Simulation summary

Within r2SCAN+rVV10, chromium hexafluoride (#148) (remark: doubtful) is found to have a calculated band gap of 2.11 eV.

Within r2SCAN, dizirconium silicide (#140) is found to have a density of states within about 0.2 eV of the Fermi level of 0.465 states/eV per atom, a Drude plasma energy (mean over directions) of 3.548 eV, a Drude plasma energy (in the basal plane) of 2.825 eV, a Drude plasma energy (along c) of 4.670 eV, a resistivity times mean free path, ρλ (mean over directions) of 19.20 10⁻¹⁶ Ω m² and a resistivity times mean free path, ρλ (in the basal plane) of 27.43 10⁻¹⁶ Ω m².

Within r2SCAN, FeC2N2S2 (#12) (+1.5% uniaxial deformation along [100], cell otherwise fixed) (remark: not the ground state) is found to have a calculated band gap of 0.37 eV. When unstrained FeC2N2S2 (C2/m) is measured, the band gap is 3.2 eV (powder, diffuse reflectance).

NiBiSe (#31) was studied in LDA, where its volume equals 19.7 Å³/atom.

2H-WTe2 (P63/mmc) (+1.6% uniaxial strain along [0001], other dimensions held) was studied in rVV10, where its energy relative to the unstrained cell equals 0.985 meV/atom and its uniaxial stress, positive in tension equals 0.715 GPa.

Within SG4, ScRhNiIn (#44) is found to have a volume of 15.6 Å³/atom.

Within MACE-MPA-0+D3(BJ) (machine-learned potential), YNbSe4 (#88) is found to have a lowest optical phonon at the zone centre (negative if imaginary) of -37.95 cm⁻¹.

Mg2Zn2S3Te (Amm2) (-1.2% uniaxial strain along [010]) was studied in r2SCAN, where its lattice constant a equals 4.015 Å, its lattice constant b equals 8.025 Å, its lattice constant c equals 11.56 Å, its density equals 3.593 g/cm³, its mean distance to the nearest neighbour equals 2.421 Å and its shortest distance from Zn to its first shell of neighbours equals 2.366 Å.

Rb2Ag2TiSe4 (#21) was studied in r2SCAN, where its lowest optical phonon at the zone centre (negative if imaginary) equals 26.68 cm⁻¹, its mean electronic relative permittivity equals 4.935 and its long-wavelength refractive index (mean over directions) equals 2.222.

Fe2Ga3 (#164) was studied in PBEsol, where its elastic constant C13 equals 41.89 GPa, its elastic constant C33 equals 312.2 GPa, its elastic constant C44 equals 54.45 GPa, its largest spin moment on one atom equals 1.957 μB, its Poisson's ratio (Hill average) equals 0.284 and its longitudinal speed of sound in a polycrystal equals 5.223 km/s.

ZrNiSb (#186) was studied in r2SCAN, where its density equals 8.188 g/cm³, its mean distance to the nearest neighbour equals 2.642 Å, its lattice constant a equals 4.360 Å, its lattice constant c equals 6.693 Å and its mean distance from the Zr site to its 14 nearest neighbours equals 3.096 Å.

Within PBEsol, BaMg2Cu2 (#139) (under uniaxial strain of -1.5% in the [001] direction) is found to have a density of states within about 0.2 eV of the Fermi level of 0.580 states/eV per atom and a uniaxial stress, positive in tension of -0.469 GPa.

Within HSE06, BaZnGaSn2 (I-4m2) is found to have a calculated band gap of 0.00 eV.

CF5NS2 (#2) (external pressure of 2 GPa) was studied in MACE-MPA-0+D3(BJ) (machine-learned potential), where its volume equals 13.1 Å³/atom. In the lab, CF5NS2 (P-1) at ambient pressure shows a volume of 15.72 Å³/atom (diffraction).

Rb2BaSnI6 (#146) was studied in SG4, where its mean electronic relative permittivity equals 3.825, its long-wavelength refractive index (mean over directions) equals 1.956 and its birefringence (extraordinary less ordinary index) equals -0.003.

Within PBEsol, ZrTiAgIn (P4mm) is found to have a lowest optical phonon at the zone centre (negative if imaginary) of 97.08 cm⁻¹, a resistivity from phonons at 300 K (in the basal plane) of 25.02 μΩ cm, a resistivity from phonons at 300 K (along c) of 44.70 μΩ cm, an electron-phonon coupling constant λ of 0.392 and an electrons' mean free path at 300 K of 5.361 nm.